kesterite-type copper zinc tin sulfide by MACE-MPA-0 (machine-learned potential) => ΔHf -0.5 eV per atom; vs experiment: formation enthalpy = -468 kJ/mol (at 298 K, by reaction calorimetry from simple sulphides)